PBE0@PBE run on ordered Hf0.5Zr0.5S2, 2D sheet, strained -1.5% along both in-plane axes finished: theoretical Eg (direct) = 2.710 eV
PBE0 run on 2H-tin(IV) sulfide finished: theoretical Eg (direct) = 3.196 eV; vs observed: smallest direct gap 2.88 eV (optical measurement)